How well do first-principles methods describe C6H6AgNO3S (P21/c)?

Volume
- calculated, r2SCAN+rVV10: 10.23 Å³/atom
- lab: 10.59 Å³/atom (293 K, diffraction)
- lab: 10.67 Å³/atom (293 K, diffraction)